- calcium oxalate (space group Pmna, #53): r2SCAN high-frequency dielectric constant ε_∞ 2.22, ionic dielectric constant 2.08, refractive index n 1.49, Δn 0.131, normal-incidence reflectance below the band gap 0.039, α_e 7.55 Å³ per formula unit
- Gd2Ti4O11 (space group C2/c, #15): HSE06 high-frequency dielectric constant ε_∞ 4.58, refractive index n 2.14, Δn 0.110, normal-incidence reflectance below the band gap 0.132, α_e 26.2 Å³ per formula unit
- vanadium pentoxide (space group Pbam, #55): r2SCAN high-frequency dielectric constant ε_∞ 5.41, ionic dielectric constant 40.6, refractive index n 2.33, Δn 0.707, normal-incidence reflectance below the band gap 0.159, α_e 13.6 Å³ per formula unit [observed: V2O5 (Pmmn): electronic permittivity = 4, refractive index = 2.42]
- Sr2SiTe2S2 (space group P2_1/m, #11): HSE06 high-frequency dielectric constant ε_∞ 5.71, refractive index n 2.39, Δn 0.145, normal-incidence reflectance below the band gap 0.168, α_e 28.8 Å³ per formula unit
- MgAgP (space group F-43m, #216): r2SCAN high-frequency dielectric constant ε_∞ 11.8, ionic dielectric constant 8.43, refractive index n 3.44, Δn 0.000, normal-incidence reflectance below the band gap 0.302, α_e 10.6 Å³ per formula unit
- K2BeO2 (space group P21/c): HSE06 high-frequency dielectric constant ε_∞ 2.50, refractive index n 1.58, Δn 0.004, normal-incidence reflectance below the band gap 0.051, α_e 6.32 Å³ per formula unit
- Cs2KNiF6 (space group I4/mmm, #139): HSE06 high-frequency dielectric constant ε_∞ 2.36, refractive index n 1.54, Δn 0.020, normal-incidence reflectance below the band gap 0.045, α_e 13.2 Å³ per formula unit
- Mn2O(BO3) (space group P2_1/c, #14): HSE06 high-frequency dielectric constant ε_∞ 4.07, refractive index n 2.02, Δn 0.190, normal-incidence reflectance below the band gap 0.114, α_e 8.71 Å³ per formula unit
- MgSn2F6 (space group P2_1/c, #14): HSE06 high-frequency dielectric constant ε_∞ 2.38, refractive index n 1.54, Δn 0.035, normal-incidence reflectance below the band gap 0.046, α_e 12.6 Å³ per formula unit
- Hf2Ni2AlBi (space group I-42d, #122): r2SCAN high-frequency dielectric constant ε_∞ 20.0, ionic dielectric constant 5.56, refractive index n 4.48, Δn 0.035, normal-incidence reflectance below the band gap 0.403, α_e 22.9 Å³ per formula unit
- YAg(SeO4)2 (space group R-3, #148): HSE06 high-frequency dielectric constant ε_∞ 3.06, refractive index n 1.75, Δn 0.009, normal-incidence reflectance below the band gap 0.074, α_e 16.3 Å³ per formula unit
- Ba2Zn2(PO4)2(TeO3) (space group P21/c): r2SCAN high-frequency dielectric constant ε_∞ 3.06, ionic dielectric constant 6.45, refractive index n 1.75, Δn 0.038, normal-incidence reflectance below the band gap 0.074, α_e 26.0 Å³ per formula unit
- GdTa3O9 (space group P2_1/m, #11): HSE06 high-frequency dielectric constant ε_∞ 4.55, refractive index n 2.13, Δn 0.102, normal-incidence reflectance below the band gap 0.131, α_e 21.1 Å³ per formula unit
- Nb2S9 (space group P-1, #2): HSE06 high-frequency dielectric constant ε_∞ 5.99, refractive index n 2.45, Δn 0.613, normal-incidence reflectance below the band gap 0.176, α_e 36.7 Å³ per formula unit
- BeGeAsP (space group Cc): HSE06 high-frequency dielectric constant ε_∞ 9.85, refractive index n 3.14, Δn 0.054, normal-incidence reflectance below the band gap 0.267, α_e 13.2 Å³ per formula unit
- indium vanadate-I: r2SCAN high-frequency dielectric constant ε_∞ 3.85, ionic dielectric constant 5.73, refractive index n 1.96, Δn 0.018, normal-incidence reflectance below the band gap 0.105, α_e 9.63 Å³ per formula unit
- BiMn(BO3)2 (space group P-1): HSE06 high-frequency dielectric constant ε_∞ 4.42, refractive index n 2.10, Δn 0.231, normal-incidence reflectance below the band gap 0.126, α_e 13.8 Å³ per formula unit
- neodymium formate (space group R3m, #160): r2SCAN high-frequency dielectric constant ε_∞ 2.93, ionic dielectric constant 3.84, refractive index n 1.71, Δn 0.015, normal-incidence reflectance below the band gap 0.069, α_e 12.3 Å³ per formula unit
- AgBiZrS4 (space group Imma): r2SCAN high-frequency dielectric constant ε_∞ 9.19, ionic dielectric constant 24.1, refractive index n 3.03, Δn 0.143, normal-incidence reflectance below the band gap 0.254, α_e 29.7 Å³ per formula unit
- Mg6Sb2PN (space group Fm-3m): HSE06 high-frequency dielectric constant ε_∞ 12.3, refractive index n 3.50, Δn 0.000, normal-incidence reflectance below the band gap 0.309, α_e 36.4 Å³ per formula unit
- SrNbVO6 (space group P3, #143): r2SCAN high-frequency dielectric constant ε_∞ 4.29, ionic dielectric constant 16.7, refractive index n 2.07, Δn 0.443, normal-incidence reflectance below the band gap 0.122, α_e 15.4 Å³ per formula unit
- PZT 40/60 (space group Pmm2, #25): HSE06 high-frequency dielectric constant ε_∞ 5.42, refractive index n 2.33, Δn 0.050, normal-incidence reflectance below the band gap 0.159, α_e 48.8 Å³ per formula unit [observed: PbZr0.4Ti0.6O3 (alloy, P4mm): refractive index = 2.5 (film, at 800 nm, ellipsometry)]
- stannite Cu2ZnSiTe4: r²SCAN and r²SCAN+rVV10 high-frequency dielectric constant ε_∞ 11.1, ionic dielectric constant 1.54, refractive index n 3.34, Δn 0.141, normal-incidence reflectance below the band gap 0.290, α_e 38.6 Å³ per formula unit
- MgZnTe2 (space group I-42d): r²SCAN and r²SCAN+rVV10 high-frequency dielectric constant ε_∞ 6.21, ionic dielectric constant 2.46, refractive index n 2.49, Δn 0.015, normal-incidence reflectance below the band gap 0.182, α_e 18.6 Å³ per formula unit
- β-zirconium oxide phosphate: r2SCAN high-frequency dielectric constant ε_∞ 3.30, ionic dielectric constant 7.66, refractive index n 1.82, Δn 0.149, normal-incidence reflectance below the band gap 0.084, α_e 17.9 Å³ per formula unit
- Al(OH)2Br·2H2O (space group C2/c, #15): HSE06 high-frequency dielectric constant ε_∞ 2.40, refractive index n 1.55, Δn 0.059, normal-incidence reflectance below the band gap 0.046, α_e 9.78 Å³ per formula unit
- magnesium telluromolybdate (space group P2_12_12, #18): HSE06 high-frequency dielectric constant ε_∞ 4.03, refractive index n 2.01, Δn 0.285, normal-incidence reflectance below the band gap 0.112, α_e 13.9 Å³ per formula unit
- GaAlS3 (space group Cc, #9): HSE06 high-frequency dielectric constant ε_∞ 4.81, refractive index n 2.19, Δn 0.060, normal-incidence reflectance below the band gap 0.139, α_e 14.7 Å³ per formula unit
- SrP7 (space group P2_1/c, #14): HSE06 high-frequency dielectric constant ε_∞ 8.54, refractive index n 2.92, Δn 0.526, normal-incidence reflectance below the band gap 0.240, α_e 30.1 Å³ per formula unit
- Mg3ReH7 (space group P63/mmc): HSE06 high-frequency dielectric constant ε_∞ 4.49, refractive index n 2.12, Δn 0.063, normal-incidence reflectance below the band gap 0.129, α_e 13.6 Å³ per formula unit
- SrCu3Zr4O12 (space group Im-3, #204): HSE06 high-frequency dielectric constant ε_∞ 4.60, refractive index n 2.15, Δn 0.000, normal-incidence reflectance below the band gap 0.133, α_e 30.9 Å³ per formula unit
- K2Fe(SO4)2·2H2O (space group P-1, #2): HSE06 high-frequency dielectric constant ε_∞ 2.34, refractive index n 1.53, Δn 0.071, normal-incidence reflectance below the band gap 0.044, α_e 16.5 Å³ per formula unit